First-principles data

CsNaSe [P4/nmm] | r2SCAN+rVV10 | volume: 32.8 Å^3/atom; vs measured: volume = 33.56 Å³/atom (diffraction)
HgZnCrCl4 [I-4] | r2SCAN+U | volume: 24.9 Å^3/atom
ordered Ta1.5Nb0.5B2S [P3m1] | r2SCAN+rVV10 | volume: 13.2 Å^3/atom
Ti2V7Fe [P4/mmm] | r²SCAN | volume: 13.8 Å^3/atom
ThSeBr2 [C2/m] | rev-vdW-DF2 | volume: 29.4 Å^3/atom
Ni2TeI [P4mm] | r²SCAN | volume: 23.8 Å^3/atom
rhombohedral titanium trifluoride [R-3c] | r²SCAN | volume: 14.3 Å^3/atom; vs measured: volume = 14.53 Å³/atom (diffraction)
SrBiO2Cl [Cmcm] | HSE06+D3 | volume: 19.0 Å^3/atom
sodium chloride | r²SCAN | volume: 22.0 Å^3/atom; vs measured: volume = 22.19 Å³/atom (diffraction)
Heusler Li2CaSn | r²SCAN | volume: 20.7 Å^3/atom
Cs3Ho2F9 [P63/mmc] | HSE | volume: 24.4 Å^3/atom
MnRuO4 [I4_1md] | r2SCAN+U | volume: 10.0 Å^3/atom
Ca4NiO5 [Immm] | r2SCAN+U | volume: 12.8 Å^3/atom
Zr2CuGa8 [P4/mmm] | r²SCAN | volume: 16.8 Å^3/atom
K2NiXeO6 [Fm-3m] | r2SCAN+U | volume: 12.3 Å^3/atom
NaInTe2 [I4/mcm] | GGA-PBE | volume: 32.2 Å^3/atom; vs measured: volume = 31.53 Å³/atom (diffraction)
MnSn2O6 [P42/mnm] | r²SCAN | volume: 11.1 Å^3/atom
Zr4C3O [Pm-3m] | r²SCAN | volume: 12.8 Å^3/atom
ThTeI2 [Pnma] | r2SCAN+D4 | volume: 41.9 Å^3/atom
Li2ZnO2 [F-43m] | r²SCAN | volume: 9.9 Å^3/atom
ZnMn2F6 [C2/m] | GGA-PBE | volume: 13.1 Å^3/atom
CIPS [P31c] | r2SCAN+rVV10 | volume: 21.0 Å^3/atom
CuFe2S3 [Cc] | r²SCAN | volume: 18.8 Å^3/atom; vs measured: CuFe2S3 (Pnma): volume = 18.58 Å³/atom (diffraction)
NaPaO3 [Im-3] | r²SCAN | volume: 14.8 Å^3/atom